Simulation summary

Formula	Symmetry	Case	Method	Remark	Result	measured
Cs1 I3 Ni1	P6₃/mmc, No. 194	-	DFT (r2SCAN)	-	B_0 13 GPa	-
Na1 P1 Sn1	P6₃mc, No. 186	-	Boltzmann equation in r2SCAN+rVV10	-	proportion of κ_L due to wave-like phonon tunnelling at 300 K (Boltzmann equation, r2SCAN) 1.84 %; lattice thermal conductivity anisotropy ratio κ_max/κ_min at 300 K (BTE, r2SCAN) 3.08; worst-direction phonon thermal conductivity k_ph at 300 K (Boltzmann transport, r2SCAN) 1.67 W/mK; average phonon linewidth-to-frequency ratio at 300 K from the Boltzmann transport equation with r2SCAN 2.88 %; κ_l,avg (300 K, phonon BTE, r2SCAN) 4.00 W/mK; average lattice thermal conductivity at 300 K for a grain size of 20 nm (r2SCAN+rVV10) 1.77 W/mK	-
Ho3CrO6	R-3	-	hybrid DFT (HSE06)	4f levels left out	theoretical energy band gap 4.84 eV	-
Bi1 Fe1 Mg2 O6	R3, No. 146	-	DFT (r2SCAN)	-	mean atomic volume 11.1 A^3/atom	-
Y2AuSn	Amm2	-	DFT (r2SCAN)	-	width of the hyperbolic energy window 0.08 eV; C* (CIE L*C*h) 10; CIE L* 75.8; CIE a* -3; b* 9; plasma energy (minimum over polarisation directions) 1.91 eV	-
La3 O3 Sb1	C2/m, No. 12	-	r2SCANh	without LO-TO splitting	highest Γ-point phonon frequency 474 1/cm	-
Er1 Zn2 (011) surface	Imma, No. 74	-	DFT (r2SCAN)	-	specific surface energy 1.15 J/m2	-
NpSb	P4/mmm	-	DFT (r2SCAN)	-	heat of formation -0.79 eV atom⁻¹	-
Hg1 Sn1 Te4 Tl2	I4̄2m, No. 121	-	strained cells' levels (r2SCAN, without spin-orbit coupling)	-	CBM deformation potential E_def 0.9 eV	-
Mg2 O1 S1	Pmmn, No. 59	-	DFT (r2SCAN)	-	net magnetization 0.00 μ_B/atom	-
Ag2 Ge1 Hg1 S3 Se1	Pmn2₁, No. 31	start: r²SCAN, carriers: electrons	G₀W₀@r2SCAN, with spin-orbit coupling where it matters, at 300 K	-	DOS mass of electrons m_de from G0W0 quasiparticle bands 0.13 m0	-
Cu1 P2	P2₁/c, No. 14	-	DFT (r2SCAN)	-	phononic thermal conductivity κ_ph parallel to the crystallographic a axis at 300 K from the BTE at the r2SCAN level 3.16 W/mK; κ_L along b at 300 K (r2SCAN, phonon BTE) 2.64 W/mK; lattice thermal conductivity along the c axis at 300 K (BTE, r2SCAN) 3.02 W/mK; phonon mean free path at which the normalized cumulative κ_L reaches 0.5 (BTE with r2SCAN, T = 300 K) 54.8 nm; isotope-pure κ_ph at T = 300 K, averaged over directions (BTE, r2SCAN) 2.84 W/mK; four-phonon scattering rate of heat-carrying phonons normalized to their total rate at 300 K (Boltzmann equation, r2SCAN functional) 22.7 %	thermal conductivity = 4.66 W/(m K) (single crystal, in the basal plane, 300 K, less the electrons' part, steady-state comparative method), thermal conductivity = 3.57 W/(m K) (single crystal, along a, 300 K, less the electrons' part, steady-state comparative method)